Simulation summary

formula; symmetry; method; remark; result; lab value
RbMnAs; P4/nmm; r²SCAN+rVV10; -; "maximum atomic magnetic moment μ_max 4.09 Bohr magnetons; volume magnetization μ0M 0.00 T; min(E_non-FM) − EFM -354 meV per magnetic atom"; ordered moment 4.05 μB (for Mn, at 10.6 K, by neutron diffraction)
tetragonal LaFeN2; P4/mmm; DFT (r2SCAN); -; "maximum atomic magnetic moment μ_max 2.28 Bohr magnetons; volume magnetization μ0M 0.00 T; Fermi-level spin polarization magnitude 0.0 %; min(E_non-FM) − EFM -212.2 meV per magnetic atom"; -
ScTcRu2; Fm-3m; DFT (r2SCAN); -; "maximum atomic magnetic moment μ_max 1.25 Bohr magnetons; volume magnetization μ0M 0.00 T; Fermi-level spin polarization magnitude 0.0 %; min(E_non-FM) − EFM -14.7 meV per magnetic atom"; -
orthorhombic ScRh6Ir2; Immm; DFT (r2SCAN); the magnetic order is undecided; "maximum atomic magnetic moment μ_max 0.19 Bohr magnetons; volume magnetization μ0M 0.10 T; Fermi-level spin polarization magnitude 11 %; min(E_non-FM) − EFM 1.8 meV per magnetic atom"; -
Sr2Mn2OSe2F2; I4/mmm; DFT (r2SCAN); -; "maximum atomic magnetic moment μ_max 3.94 Bohr magnetons; volume magnetization μ0M 0.00 T; min(E_non-FM) − EFM -161 meV per magnetic atom"; -
hexagonal FeB; P-6m2; DFT (r2SCAN); the magnetic order is undecided; "maximum atomic magnetic moment μ_max 0.15 Bohr magnetons; volume magnetization μ0M 0.00 T; Fermi-level spin polarization magnitude 0.0 %; min(E_non-FM) − EFM -0.7 meV per magnetic atom"; FeB (Pnma): ordered moment 1.1 μB (for Fe, 4 K, magnetisation), saturation moment per atom 0.549 μB (powder, magnetometry)
cubic K2Au; Fm-3m; DFT (r2SCAN); -; "maximum atomic magnetic moment μ_max 0.07 Bohr magnetons; volume magnetization μ0M 0.06 T; Fermi-level spin polarization magnitude 29 %; min(E_non-FM) − EFM 27 meV per magnetic atom"; -
rhombohedral Mn2Cu4InSn; R-3m; DFT (r2SCAN); -; "maximum atomic magnetic moment μ_max 3.96 Bohr magnetons; volume magnetization μ0M 0.80 T; Fermi-level spin polarization magnitude 8 %; min(E_non-FM) − EFM 54 meV per magnetic atom"; -
orthorhombic LiNi2MnO4; Cmmm; r²SCAN+U; -; "maximum atomic magnetic moment μ_max 3.36 Bohr magnetons; volume magnetization μ0M 0.00 T; min(E_non-FM) − EFM -92 meV per magnetic atom"; -
NdGd(BO3)2; P21/m; DFT (r2SCAN); "4f moments left out; the magnetic order is undecided"; "maximum atomic magnetic moment μ_max 6.88 Bohr magnetons; volume magnetization μ0M 0.00 T; min(E_non-FM) − EFM 0.0 meV per magnetic atom"; -
orthorhombic Li2UF5; Cmmm; r²SCAN+U; -; "maximum atomic magnetic moment μ_max 2.59 Bohr magnetons; volume magnetization μ0M 0.00 T; min(E_non-FM) − EFM -9 meV per magnetic atom"; -
cubic Ti2NbRe; Fm-3m; DFT (r2SCAN); -; "maximum atomic magnetic moment μ_max 0.57 Bohr magnetons; volume magnetization μ0M 0.00 T; Fermi-level spin polarization magnitude 0.0 %; min(E_non-FM) − EFM -5 meV per magnetic atom"; -
LiSrN2; Amm2; DFT (r2SCAN); the magnetic order is undecided; "maximum atomic magnetic moment μ_max 0.18 Bohr magnetons; volume magnetization μ0M 0.00 T; Fermi-level spin polarization magnitude 0.0 %; min(E_non-FM) − EFM -1 meV per magnetic atom"; -
tetragonal CuNi4O5; I4/m; DFT (r2SCAN); -; "maximum atomic magnetic moment μ_max 1.57 Bohr magnetons; volume magnetization μ0M 0.00 T; min(E_non-FM) − EFM -109 meV per magnetic atom"; -
tetragonal ScZrCuZn; P4mm; DFT (r2SCAN); -; "maximum atomic magnetic moment μ_max 0.51 Bohr magnetons; volume magnetization μ0M 0.18 T; Fermi-level spin polarization magnitude 7 %; min(E_non-FM) − EFM 8 meV per magnetic atom"; -
rhombohedral CoMnFe2O6; R3; r²SCAN+U; -; "maximum atomic magnetic moment μ_max 3.90 Bohr magnetons; volume magnetization μ0M 0.00 T; min(E_non-FM) − EFM -112 meV per magnetic atom"; -
TaCoP; Pnma; DFT (r2SCAN); -; "maximum atomic magnetic moment μ_max 0.71 Bohr magnetons; volume magnetization μ0M 0.23 T; Fermi-level spin polarization magnitude 12 %; min(E_non-FM) − EFM 19 meV per magnetic atom"; -
tetragonal La2BeN2; I4/mmm; r²SCAN+rVV10; -; "maximum atomic magnetic moment μ_max 0.01 Bohr magnetons; volume magnetization μ0M 0.02 T; Fermi-level spin polarization magnitude 4 %"; -
cubic Cs2ReI6; Fm-3m; r²SCAN+rVV10; -; "maximum atomic magnetic moment μ_max 2.12 Bohr magnetons; volume magnetization μ0M 0.00 T; min(E_non-FM) − EFM -16 meV per magnetic atom"; -
Ta2V3Ga; Cm; DFT (r2SCAN); the magnetic order is undecided; "maximum atomic magnetic moment μ_max 0.31 Bohr magnetons; volume magnetization μ0M 0.00 T; Fermi-level spin polarization magnitude 0.0 %; min(E_non-FM) − EFM -0.8 meV per magnetic atom"; -
rhombohedral ordered MnSe0.75S0.25; R-3m; r²SCAN+rVV10; -; "maximum atomic magnetic moment μ_max 4.33 Bohr magnetons; volume magnetization μ0M 0.00 T; min(E_non-FM) − EFM -108 meV per magnetic atom"; -
orthorhombic CuBeF4; Pnma; r²SCAN+rVV10; the magnetic order is undecided; "maximum atomic magnetic moment μ_max 0.79 Bohr magnetons; volume magnetization μ0M 0.00 T; min(E_non-FM) − EFM 0.0 meV per magnetic atom"; -
orthorhombic perovskite ScCrO3; -; r²SCAN+U; -; "maximum atomic magnetic moment μ_max 2.36 Bohr magnetons; volume magnetization μ0M 0.00 T; min(E_non-FM) − EFM -14 meV per magnetic atom"; ordered moment 2.7 μB (for Cr, 1.5 K, neutron powder diffraction)
NaZnNi2O4; C2/m; DFT (r2SCAN); the magnetic order is undecided; "maximum atomic magnetic moment μ_max 1.58 Bohr magnetons; volume magnetization μ0M 0.15 T; min(E_non-FM) − EFM -75 meV per magnetic atom"; -